Computed values

CsCl-type LiHg (Pm-3m), (110) surface, 11.5 Å film / DFT (PBEsol) / theoretical band gap 0.00 eV
ordered Ge2.5Si0.5C (P3m1), neutral Ge vacancy (next to 3 Ge and 1 Si), 32-atom cell / DFT (PBEsol) / mean outward shift of the defect site's first shell of neighbours -0.427 Å / largest shift of a host atom 0.521 Å
silicon dioxide (SiO2) (I-4), (110) facet, 6.3 Å film / HSE06@PBE / theoretical smallest direct gap 5.272 eV [expt.: bulk SiO2 (P42/mnm): optical gap = 8.75 eV (single crystal, 290 K, optical absorption threshold)]
ordered Sn0.25Ge0.75 (P3m1), Ga incorporated on the Ge sublattice (site 3 of 9), 1 in 27 / DFT (PBEsol) / substitution energy -0.10 eV
ordered Si2.5Ge0.5C2 (Cm), neutral C vacancy (site 2 of 2), 30-atom cell, from the pure elements / PBE+D3(BJ) (remark: doubtful: it includes the strain energy of another functional's geometry) / formation energy 3.41 eV
BaFe2PAs (I4mm) / DFT (PBE) / lowest optical phonon at the zone centre (negative if imaginary) 92.28 cm⁻¹
hexagonal trisodium antimonide / MACE-MPA-0+D3(BJ) (machine-learned potential) / volume 27.5 Å³/atom [expt.: volume = 29.48 Å³/atom (diffraction)]
Ti2SO (Imm2), (010) surface, 6.1 Å film / SevenNet-0+D3(BJ) (machine-learned potential) / surface energy 1.71 J/m2
RuMo3Si8 (Cmmm) / PW91 / density of states within about 0.4 eV of the Fermi level 0.335 states/eV per atom
Al8Se7S (P3m1), As substituting for Se (site 4 of 7), 1 in 28 / PBE+D3(BJ) / substitution energy 1.95 eV
NaAlGe (P4/nmm), (100) facet, 6.2 Å film / DFT (PBEsol) / work function 3.71 eV
nickel disulphide (NiS2) (Pnma), (001) facet, 5.5 Å film / DFT (PBE) / mean distance to the nearest neighbour 2.164 Å / distance between the film's outermost nuclei 4.751 Å / shortest distance between two atoms 2.102 Å
WC-type vanadium mononitride (P-6m2), (11-20) facet, 9.5 Å film / DFT (PBEsol) / work function 4.15 eV [expt.: VN (Fm-3m): work function = 2.75 eV (thermionic emission)]
HgIn2 (I4/mmm), Cd incorporated on the In sublattice, 25% Cd / DFT (PBEsol) / density of states within about 0.4 eV of the Fermi level 0.392 states/eV per atom
Pd (Fm-3m), (311) surface, 10.5 Å film / DFT (PBEsol) / mean distance to the nearest neighbour 2.681 Å / distance between the film's outermost nuclei 9.128 Å / shortest distance between two atoms 2.654 Å
boron monoarsenide (BAs), neutral As-on-B antisite in a sheet, 32-atom cell / r2SCAN meta-GGA (remark: doubtful) / electron affinity 4.06 eV